Calculated properties

A 2D form of GeBi₂SeTe₃ was studied in PBE0@PBE, where its theoretical smallest valence-to-conduction band gap at the same k-point equals 1.378 eV. Within DFT (PBE), TiMoRh3Co3 (P4mm) is found to have a near-Fermi-level density of states (DOS, window half-width ≈ 0.2 eV) of 0.804 states/eV per atom. When unstrained SiS2 (I-42d) is measured, the volume is 21.34 Å³/atom (diffraction). monoclinic SiS₂ (P2₁/c, monoclinic) (+1.5% biaxial strain in the (100) plane) was studied in revPBE+D3(BJ), where its volume per atom equals 21.4 A^3/atom. Within DFT (r2SCAN), TiSiO4 (Cmmm) is found to have a theoretical smallest valence-to-conduction band gap at the same k-point of 1.555 eV. Within DFT (LDA), hexagonal SbVSe₄ (P-6m2, hexagonal) (+1% uniaxial strain along [11-20]) is found to have a near-Fermi-level density of states (DOS, window half-width ≈ 0.2 eV) of 0.518 states/eV per atom, a spin polarization near EF of -30.17 % and a maximum local spin moment of 0.983 μB. Within PBE+D3(BJ), HfZrI4Cl4 (P2) is found to have a volume per atom of 34.3 A^3/atom. TaNbTiVO8 (Cm) was studied in HSEsol, where its theoretical band gap equals 0.00 eV. Within DFT (PBE), Hf3FeNi6 (P-1) is found to have a maximum local spin moment of 0.680 μB. When Rh (Fm-3m) is measured, the volume is 13.75 Å³/atom (diffraction). Within DFT (PBEsol), Rh is found to have a volume per atom of 13.6 A^3/atom. Within DFT (r2SCAN), C15 ScAl₂ (Fd-3m, cubic) (+3% biaxial strain in the (001) plane) is found to have a volume per atom of 18.9 A^3/atom. Pb2ZrTiO6 (Amm2) was studied in vdW-DF-C09, where its hole effective mass mh* harmonically averaged over directions equals 0.548 m_e. Within DFT (PBEsol), hexagonal Co₂Ni₂SiGe (P-6m2, hexagonal) is found to have a total magnetic moment per atom of 0.08 Bohr magnetons per atom. Within PBE+U, orthorhombic CaCr₃O₇ (Pmmn, orthorhombic) is found to have a maximum local spin moment of 2.300 μB. Within PET-MAD-S 1.6 (machine-learned potential), rhombohedral Mg₅S₃Se₂ (R3m, rhombohedral) is found to have a volume per atom of 24.1 A^3/atom. Experiment gives unstrained ZnTe (sphalerite, F-43m) an electronic permittivity of 7.28. Within DFT (PBE), ZnTe (F-43m) (+1.5% biaxial strain in the (001) plane, other dimensions held) (remark: doubtful) is found to have a mean electronic dielectric constant ε∞ of 9.471. hexagonal W₂MoReS₈ (P-6m2, hexagonal) was studied in rev-vdW-DF2 (remark: doubtful: it includes the strain energy of another functional's geometry), where its formation energy from the elements equals -0.83 eV/atom. Experimentally, unstrained LiNbO3 (R3c) has a smallest direct gap of 4.0 eV (single crystal, 298 K, direct transition). ferroelectric LiNbO₃ (R3c, rhombohedral) (+1.6% uniaxial strain along [11-20]) was studied in hybrid DFT (HSE06), where its theoretical smallest valence-to-conduction band gap at the same k-point equals 4.832 eV. When unstrained Pr2CuO4 (I4/mmm) is measured, the volume is 13.69 Å³/atom (diffraction). T′-Pr₂CuO₄ (-0.5% biaxial strain in the (001) plane) was studied in DFT (PBE), where its volume per atom equals 13.3 A^3/atom. hexagonal In₂MgPb (P6₃/mmc, hexagonal) was studied in PW91 (remark: doubtful: the k-mesh, or the interpolation on it, may be too coarse), where its near-Fermi-level density of states (DOS, window half-width ≈ 0.2 eV) equals 0.405 states/eV per atom. Within DFT (PBEsol), umangite (Cu₃Se₂) (+2.25% shear strain between [001] and [110]) is found to have a near-Fermi-level density of states (DOS, window half-width ≈ 0.2 eV) of 0.798 states/eV per atom and an E_strain of 0.406 meV atom⁻¹. Within DFT (PBEsol), tetragonal Ge₃S₂Se (I4/mmm, tetragonal) is found to have a frequency of the lowest Γ-point optical mode (negative values denote imaginary frequencies) of -93.15 cm^-1. cubic HfH₂ (Fm-3m, cubic) (on the lattice of TiH2) was studied in DFT (r2SCAN), where its near-Fermi-level density of states (DOS, window half-width ≈ 0.2 eV) equals 0.342 states/eV per atom and its average band velocity magnitude at EF equals 3.254 10⁵ m/s. InGa2AlP4 (Pm) was studied in HSE06@PBE, where its theoretical smallest valence-to-conduction band gap at the same k-point equals 1.846 eV. GdCo2SiC (Cmcm) was studied in PBE+U, where its a equals 3.765 Å, its unit-cell edge length b equals 10.50 Å and its unit-cell parameter c equals 6.743 Å.